crystal & space group & system & observed & method & result \\
\hline
TiNiSi-type MnCoSi & - & - & volume = 12.34 Å³/atom (diffraction) & PBE & volume 12 Å³/atom \\
SiGe & Pmm2 & biaxially strained by +0.8% in the (001) plane & - & PBE0@PBE & calculated smallest direct gap 1.673 eV \\